Simulation summary

Calculations on a neutral Te vacancy (next to 1 Bi and 2 Sb) in BiSb3Te6 (Cm) (30-atom cell, from the pure elements) with PBE+D3(BJ) yield a formation energy of 1.5 eV. Calculations on C3 Nb2 V1 (Immm, no. 71) with PET-MAD-S 1.6 (machine-learned potential) yield a shear modulus (Hill average) of 158.1 GPa, a Young's modulus (Hill average) of 392.5 GPa, a highest zone-centre vibration of the computed cell of 630.5 cm⁻¹, an energy of mixing from NbC and VC in the Fm-3m structure of 25.16 meV/atom, a Poisson's ratio (Hill average) of 0.241 and a longitudinal speed of sound in a polycrystal of 8.062 km/s. With PBEsol, we obtain for F2 N2 Si1 Zr1 (Fdd2, no. 43) a bulk modulus of 144 GPa. With PBE, we obtain for a sheet of Sn2Ge2S4Te3Se (remark: doubtful) a work function of 5.3 eV. Calculations on a neutral Ca-on-Sr antisite in SrCaCu2O4 (P4/mmm) (32-atom cell, from the pure elements) with MACE-MPA-0 (machine-learned potential) yield a formation energy of -0.2 eV. Experimentally, Au (fcc, Fm-3m) has a mean surface energy of 1.4 J/m². Calculations on the (0 0 1) face of Au (Fm-3m, no. 225) (10.2 Å slab) with EAM (force field) yield a surface energy of 1.3 J/m2. Calculations on the (1 0 0) face of Al1 Ga2 N3 (Imm2, no. 44) (4.7 Å slab) with HSE06@PBE yield an electron affinity of 3.7 eV. With LDA, we obtain for neutral S_Se (site 2 of 2) in Ga3 In1 S2 Se2 (P3m1, no. 156) (calculated in a cell of 32 atoms) a computed widest gap near the Fermi level of 0.704 eV and a computed gap between filled and empty levels of 0.704 eV. Calculations on Ag3 Ga3 Ta2 (P-4m2, no. 115) with rSCAN (remark: doubtful: it includes the strain energy of another functional's geometry) yield a formation energy of 0.3 eV/atom. Calculations on the (1 0 0) face of Ag1 Al2 Cu1 (Imm2, no. 44) (5.8 Å slab) with r2SCAN yield a work function of 4.1 eV. Calculations on the (1 1 0) face of Hf1 S4 Sn1 (Imma, no. 74) (10.2 Å slab) with r2SCAN yield an ionization potential of 6.5 eV. Calculations on Pd substituting for Ni in FePt2Ni (P4/mmm) (1 in 8) with LDA (remark: not the ground state) yield a substitution energy of 0.2 eV. Experiment gives SiO2 (phase not stated) an electron affinity of 0.9 eV. Calculations on the (0001) face of alpha-quartz SiO2 (11.0 Å slab) with PBE yield an electron affinity of 4.7 eV. With PBE, we obtain for Fe_Ru in Nb1 Ru2 Ti1 (Fm-3m, no. 225) (1 of 16 replaced) (remark: doubtful) a density of states within about 0.4 eV of the Fermi level of 0.773 states/eV per atom and a spin polarisation near the Fermi level of 7.95 %. With rev-vdW-DF2, we obtain for a thin (0001)-oriented layer of N4 Si3 (thickness ≈ 7 Å) an electron affinity of 4.0 eV. With PBE, we obtain for the (10-10) face of hexagonal close-packed Ru (14.0 Å slab) a density of states within about 0.2 eV of the Fermi level of 1.233 states/eV per atom. As measured, CuInSe2 (I-42d) has an ionisation energy of 5.65 eV (single crystal, (011) face, photoelectron spectroscopy). Calculations on the (1 1 0) face of α-CuInSe2 (6.2 Å slab) with PBE+D3 yield an ionization potential of 5.1 eV. With PBEsol, we obtain for Au1 In1 Sn2 (P-6m2, no. 187) a formation energy of -0.1 eV/atom. With PBEsol, we obtain for Cs substituting for Ba in Ba2Ag2PBi (P-6m2) (12.5% Cs) a lattice constant a of 4.680 Å, a lattice constant c of 9.261 Å, a mean distance from the doped site to its 12 nearest neighbours of 3.630 Å and a change in volume per atom of 2.192 %. Calculations on the (010) surface of Ga2AlAs3 (Cm) (6.0 Å film) with HSE06@PBE yield a computed smallest direct gap of 1.114 eV. With MACE-MPA-0 (machine-learned potential), we obtain for Ag_Pb (next to 2 S and 4 Se) in Pb2 S1 Se1 (P4mm, no. 99) (1 of 16 replaced) a substitution energy of 1.0 eV. With PBE+D3, we obtain for the (0001) face of Lu2 O3 (P-3m1, no. 164) (5.6 Å slab) (remark: doubtful: it includes the strain energy of another functional's geometry) a surface energy of 0.9 J/m2. When undoped LiInS2 (Pna21) is measured, the band gap is 3.59 eV (298 K). With HSE06@PBE, we obtain for Sb_S in chalcopyrite LiInS2 (I-42d, no. 122) (doped with 6.25% antimony) (remark: doubtful) a computed widest gap near the Fermi level of 1.025 eV. With r2SCAN, we obtain for the (100) surface of CaPd2As2 (I4/mmm) (4.3 Å film) (remark: doubtful: it includes the strain energy of another functional's geometry) a surface energy of 0.8 J/m2.